DFT results

With HSEsol, we obtain for S$_8$Sn$_3$Ti (R$\bar{3}$m) a theoretical maximum gap around the Fermi energy of 1.318 eV and a theoretical HOMO-LUMO energy gap ΔE$_{HL}$ of 1.318 eV.

With HSE06, we obtain for a silver atom occupying a copper lattice site ($\mathrm{Ag_{Cu}}$) in BaCuS$_3$Y (Cmcm) (1 out of 6) a theoretical maximum gap around the Fermi energy of 2.196 eV and a theoretical HOMO-LUMO energy gap ΔE$_{HL}$ of 2.196 eV.

With LDA, we obtain for Re substituting for Al (site 1 of 2) in CaAl2O4 (P21/m) (1 in 8) a theoretical maximum gap around the Fermi energy of 2.766 eV and a theoretical HOMO-LUMO energy gap ΔE$_{HL}$ of 0.345 eV.

With HSE06, we obtain for silica (Cmc2$_1$) a theoretical maximum gap around the Fermi energy of 7.308 eV and a theoretical HOMO-LUMO energy gap ΔE$_{HL}$ of 7.308 eV. In the lab, SiO2 (phase not stated) shows a band gap of 9.0 eV (indirect).

With LDA, we obtain for a selenium atom occupying a sulfur lattice site ($\mathrm{Se_{S}}$) in BFS (Amm2) (1 out of 8) a theoretical maximum gap around the Fermi energy of 2.260 eV and a theoretical HOMO-LUMO energy gap ΔE$_{HL}$ of 2.260 eV.

With HSE06, we obtain for a boron atom occupying a germanium lattice site ($\mathrm{B_{Ge}}$) in GaGeNaS$_4$ (I$\bar{4}$) (1 out of 4) a theoretical maximum gap around the Fermi energy of 3.188 eV, a theoretical HOMO-LUMO energy gap ΔE$_{HL}$ of 0.311 eV, a net magnetic moment of the simulation cell (spin only) of 1 Bohr magnetons and a largest local spin magnetic moment μ$_{spin}$ of 0.148 Bohr magnetons.

Calculations on a neutral scandium vacancy ($\mathrm{V_{Sc}}$) (site 1 of 2) in HfMgO$_6$Sc$_2$ (R3) (supercell size: 40 atoms) with r2SCAN yield a theoretical maximum gap around the Fermi energy of 3.832 eV and a theoretical HOMO-LUMO energy gap ΔE$_{HL}$ of 0.896 eV.

With r2SCAN, we obtain for a neutral selenium vacancy ($\mathrm{V_{Se}}$) (site 2 of 2) in Ge$_5$S$_2$Se$_2$Te (Cm) (supercell size: 30 atoms) (remark: doubtful: the cells may differ in a second way, such as a distortion that only some of them made, so their differences needn't come from the stated change) a theoretical maximum gap around the Fermi energy of 0.226 eV and a theoretical HOMO-LUMO energy gap ΔE$_{HL}$ of 0.226 eV.

Calculations on Ca4NiO6 (R-3c) with HISS yield a theoretical maximum gap around the Fermi energy of 3.579 eV and a theoretical HOMO-LUMO energy gap ΔE$_{HL}$ of 3.579 eV.

Calculations on P substituting for Se (site 2 of 5) in Ga4Al4Te3Se5 (P3m1) (1 in 20) with DSH yield a theoretical maximum gap around the Fermi energy of 1.179 eV and a theoretical HOMO-LUMO energy gap ΔE$_{HL}$ of 0.394 eV.

Calculations on Li substituting for Zn in Zn3Ga2Se6 (R3) (1 in 9) with r2SCAN yield a theoretical maximum gap around the Fermi energy of 1.688 eV and a theoretical HOMO-LUMO energy gap ΔE$_{HL}$ of 0.000 eV.

Calculations on an oxygen atom occupying a nitrogen lattice site ($\mathrm{O_{N}}$) (site 7 of 7) in Al$_3$GaIn$_3$N$_7$ (Cm) (1 out of 21) with PBEsol yield a theoretical maximum gap around the Fermi energy of 0.750 eV and a theoretical HOMO-LUMO energy gap ΔE$_{HL}$ of 0.000 eV.

With BEEF-vdW, we obtain for Al$_9$Ga$_2$InP$_6$Sb$_6$ (Pm) (distant pair) a theoretical maximum gap around the Fermi energy of 0.713 eV and a theoretical HOMO-LUMO energy gap ΔE$_{HL}$ of 0.713 eV.

With r²SCAN+rVV10, we obtain for a germanium atom occupying a phosphorus lattice site ($\mathrm{Ge_{P}}$) in ordered AlP$_{0.25}$As$_{0.75}$ (I$\bar{4}$2m) (1 out of 5) (remark: doubtful: the moment doesn't fit the electron count, so bands are partly filled on this k-mesh) a theoretical maximum gap around the Fermi energy of 1.411 eV and a theoretical HOMO-LUMO energy gap ΔE$_{HL}$ of 0.000 eV.

With LDA, we obtain for Zn substituting for Mg (site 2 of 2) in Mg2SiO4 (P-3m1) (1 in 12) a theoretical maximum gap around the Fermi energy of 4.221 eV and a theoretical HOMO-LUMO energy gap ΔE$_{HL}$ of 4.221 eV. Experiment gives undoped Mg2SiO4 (forsterite, Pnma) a band gap of 8.7 eV (300 K, normal-incidence specular reflectance).

Calculations on Ba2RuInO6 (Fm-3m) with PBEsol (remark: not the ground state) yield a theoretical maximum gap around the Fermi energy of 0.294 eV and a theoretical HOMO-LUMO energy gap ΔE$_{HL}$ of 0.294 eV.

Calculations on a sulfur atom occupying an oxygen lattice site ($\mathrm{S_{O}}$) (2-fold site) in In$_6$O$_{12}$Te (R$\bar{3}$) (doped with 4.17% sulfur) with optB88-vdW yield a theoretical maximum gap around the Fermi energy of 0.718 eV and a theoretical HOMO-LUMO energy gap ΔE$_{HL}$ of 0.718 eV.

With HISS, we obtain for a neutral indium vacancy ($\mathrm{V_{In}}$) in GaInN$_3$Sc (Cc) (supercell size: 36 atoms) (remark: doubtful) a theoretical maximum gap around the Fermi energy of 2.021 eV.

Calculations on a neutral H interstitial in Ga4GeSiO10 (P-1) (32-atom cell) with HSE06 yield a theoretical maximum gap around the Fermi energy of 4.454 eV and a theoretical HOMO-LUMO energy gap ΔE$_{HL}$ of 0.000 eV.

Calculations on ferroelectric orthorhombic hafnium oxide with PBEsol yield a theoretical maximum gap around the Fermi energy of 4.339 eV and a theoretical HOMO-LUMO energy gap ΔE$_{HL}$ of 4.339 eV. In experiments on HfO2 (monoclinic, P21/c), the band gap is 5.7 eV.

With HSE06+D3(BJ), we obtain for ordered SnS$_{0.75}$Se$_{1.25}$ (P3m1) a theoretical maximum gap around the Fermi energy of 1.412 eV and a theoretical HOMO-LUMO energy gap ΔE$_{HL}$ of 1.412 eV.

Calculations on As$_4$Ga$_7$P$_3$ (Imm2) with LDA yield a theoretical maximum gap around the Fermi energy of 0.800 eV and a theoretical HOMO-LUMO energy gap ΔE$_{HL}$ of 0.800 eV.

With HSE12, we obtain for barium thiosilicate (Ama2) a theoretical maximum gap around the Fermi energy of 4.413 eV and a theoretical HOMO-LUMO energy gap ΔE$_{HL}$ of 4.413 eV.

With BEEF-vdW, we obtain for Br$_6$Ca$_2$Mn (P$\bar{3}$1m) a theoretical maximum gap around the Fermi energy of 2.338 eV and a theoretical HOMO-LUMO energy gap ΔE$_{HL}$ of 2.338 eV.

With PBEsol, we obtain for F$_3$HLi$_4$ (Pm$\bar{3}$m) a theoretical maximum gap around the Fermi energy of 6.862 eV and a theoretical HOMO-LUMO energy gap ΔE$_{HL}$ of 6.862 eV.

With HSE06, we obtain for Pd substituting for Mg in Mg3N2 (Ia-3) (1 in 24) a theoretical maximum gap around the Fermi energy of 1.282 eV and a theoretical HOMO-LUMO energy gap ΔE$_{HL}$ of 1.282 eV. Experiment gives undoped Mg3N2 (Ia-3) a band gap of 2.8 eV.

With HSE06, we obtain for a chlorine atom occupying an oxygen lattice site ($\mathrm{Cl_{O}}$) (site 4 of 4) in O$_8$Ti$_3$V (P2/m) (1 out of 32) a theoretical maximum gap around the Fermi energy of 1.948 eV, a theoretical HOMO-LUMO energy gap ΔE$_{HL}$ of 1.948 eV, a net magnetic moment of the simulation cell (spin only) of 5 Bohr magnetons and a largest local spin magnetic moment μ$_{spin}$ of 1.631 Bohr magnetons.

With HSE06, we obtain for a neutral oxygen vacancy ($\mathrm{V_{O}}$) (4-fold site) in BaMnO$_8$S$_2$ (R$\bar{3}$) (supercell size: 36 atoms) a theoretical maximum gap around the Fermi energy of 5.868 eV, a theoretical HOMO-LUMO energy gap ΔE$_{HL}$ of 5.868 eV, a net magnetic moment of the simulation cell (spin only) of 15 Bohr magnetons and a largest local spin magnetic moment μ$_{spin}$ of 4.495 Bohr magnetons.

Calculations on a bismuth atom occupying a silicon lattice site ($\mathrm{Bi_{Si}}$) in HP3-silicon disulfide (1 out of 16) with mBEEF yield a theoretical maximum gap around the Fermi energy of 1.957 eV and a theoretical HOMO-LUMO energy gap ΔE$_{HL}$ of 0.344 eV.

Calculations on an iodine atom occupying a bromine lattice site ($\mathrm{I_{Br}}$) (next to 3 Mn) in a sheet of Br$_6$Mn$_2$Pb (1 out of 18) with HSE03 yield a theoretical maximum gap around the Fermi energy of 3.880 eV, a theoretical HOMO-LUMO energy gap ΔE$_{HL}$ of 3.880 eV, a net magnetic moment of the simulation cell (spin only) of 30 Bohr magnetons and a largest local spin magnetic moment μ$_{spin}$ of 4.573 Bohr magnetons.

Calculations on a neutral gallium interstitial ($\mathrm{Ga_{i}}$) in ordered In$_{0.375}$Ga$_{0.625}$P (Cm) (supercell size: 48 atoms) with optB88-vdW (remark: doubtful) yield a theoretical maximum gap around the Fermi energy of 0.825 eV.

Calculations on a neutral cadmium-on-gallium antisite ($\mathrm{Cd_{Ga}}$) in Cd$_2$CuGaS$_4$ (Cm) (supercell size: 32 atoms) with LDA yield a theoretical maximum gap around the Fermi energy of 0.220 eV and a theoretical HOMO-LUMO energy gap ΔE$_{HL}$ of 0.000 eV.